Computed values

PBE+D3(BJ) gives VSnS4 in P3m1 (-0.75% biaxial strain in the (0001) plane) a cell volume per atom of 19.6 Å^3/atom. PBEsol predicts that CdAs2O6 in P-31m, #162 (biaxial ε_∥ = +2%, (0001) plane) has a cell volume per atom of 11.5 Å^3/atom. Measurements on unstrained CdAs2O6 (P-31m) find a volume of 10.91 Å³/atom (293 K, diffraction).